crystal	space group	functional	volume [Å³ per atom]	measured
InAs	Pmmn	PET-OMat-S (machine-learned potential)	23	InAs (F-43m): volume = 27.79 Å³/atom (diffraction)